DFT results

When orthorhombic AlCoO6Sb2 (Pmm2, #25) is calculated with DFT-LDA, the net moment is 0.40 μB/atom.

When L11 NiCu (R-3m) is calculated with LAK (remark: doubtful), the net moment is 0.28 μB/atom.

When cubic perovskite F3MnTl is calculated with DFT-LDA, the net moment is 0.00 μB/atom.

Experimentally, Ag2F7InNi (Imma) has a saturation moment per atom of 0.00255 μB (spontaneous moment, extrapolated to 0 K, magnetisation). When orthorhombic Ag2F7InNi (Imma, #74) is calculated with PBE+U, the net moment is 0.00 μB/atom.

When ScCr2Si2 (P2/c) is calculated with DFT (PBE), the net moment is 0.00 μB/atom.

When trigonal S4Se2V3 (P-3m1, #164) (+1.5% strain along the [11-20] axis, no transverse cell relaxation) is calculated with PBE+D3(BJ) (remark: doubtful), the net moment is 0.16 μB/atom.

We ran DFT (PBE) on tetragonal FePt6Si (P4/mmm, #123) and found that its net moment is 0.00 μB/atom.

When orthorhombic AgMn3Zn4 (Cmmm, #65) (constrained to the Mn3CuZn4 lattice) is calculated with WC, the net moment is 1.03 μB/atom.

When tetragonal Ba2FeHgO4 (P4/mmm, #123) is calculated with DFT (PBEsol), the net moment is 0.41 μB/atom.

When monoclinic La4NiO8Pd (C2/m, #12) (P = 3 GPa) is calculated with HSE06 hybrid DFT (remark: not the ground state), the net moment is 0.14 μB/atom.

When rhombohedral Ni3O6S (R3, #146) is calculated with PBE0, the net moment is 0.20 μB/atom.

When hexagonal Gd2O3 (P-3m1) (+1% biaxial strain in the (0001) plane) is calculated with WC+U, the net moment is 2.80 μB/atom.

We ran r2SCAN meta-GGA on tetragonal O6Pb2RuSn (P4/mmm, #123) (remark: doubtful) and found that its net moment is 0.20 μB/atom.

When L21 Co2FeIn is calculated with r2SCAN meta-GGA, the net moment is 1.39 μB/atom.

When triclinic Br2Cr (P-1, #2) is calculated with vdW-DF-cx+U, the net moment is 0.00 μB/atom.

We ran DFT (PBE) on cubic Co4NbTa (F-43m, #216) (alternating spin-up and spin-down (001) planes) and found that its net moment is 0.00 μB/atom.

Experiment gives unstrained CrTe (P63/mmc) a saturation moment per atom of 1.25 μB. When NiAs-type CrTe (ε_biax = +1.2% in the (11-20) plane) is calculated with DFT (PBEsol), the net moment is 1.75 μB/atom.

When monoclinic Ge4MnTa (C2/m, #12) is calculated with DFT (PBE), the net moment is 0.19 μB/atom.

We ran DFT (PBE) on hexagonal Co3Ge2SiTi3 (P-62m, #189) and found that its net moment is 0.00 μB/atom.

When orthorhombic Cs2Li3O4V (Ibam, #72) is calculated with r2SCAN meta-GGA, the net moment is 0.20 μB/atom.

When tetragonal CoF3K (P4/mmm, #123) is calculated with LDA+U, the net moment is 0.00 μB/atom.

When Ba2FeNbO6 (P4/mmm) (at 7.5 GPa) is calculated with r2SCAN meta-GGA, the net moment is 0.47 μB/atom.

We ran LAK on C14 Mn2Ta (remark: doubtful) and found that its net moment is 0.91 μB/atom.

We ran revTPSS on CuAu-I-type MnPt and found that its net moment is 0.00 μB/atom.

We ran DFT (PBE) on SbFeNi2O6 (R3) (remark: doubtful) and found that its net moment is 0.50 μB/atom.

We ran PW91 on orthorhombic CoCu3Fe2Pt2 (Pmm2, #25) and found that its net moment is 1.04 μB/atom.

We ran r2SCAN meta-GGA on Ti2CoCu (P4/mmm) (remark: doubtful) and found that its net moment is 0.01 μB/atom.

We ran r2SCAN meta-GGA on CaCdCr2O6 (Pmc21) and found that its net moment is 0.40 μB/atom.

Experiment gives unstrained Ni3Fe (Pm-3m) a saturation moment per atom of 1.183 μB (magnetic induction). When Ni3Fe (C2/m) (-0.5% biaxial strain in the (001) plane) is calculated with DFT (PBE), the net moment is 1.14 μB/atom.

As measured, Fe3Pt (Cu3Au type, Pm-3m) at ambient pressure has a saturation moment per atom of 2.24 μB (0 K, ordered state). We ran r2SCAN meta-GGA on L12 Fe3Pt (P = 12 GPa) (remark: doubtful) and found that its net moment is 2.26 μB/atom.

When orthorhombic Fe2NiPt (Pmmm, #47) (+2.4% strain along the [010] axis, no transverse cell relaxation) is calculated with DFT-LDA, the net moment is 1.57 μB/atom.

As measured, unstrained Fe0.8Ni0.2 (alloy) has a saturation moment per atom of 2.22 μB. We ran DFT (PBEsol) on orthorhombic Fe4Ni (Fmmm, #69) ((001) biaxial strain, ε_∥ = +2%, ε_⊥ = 0) and found that its net moment is 1.99 μB/atom.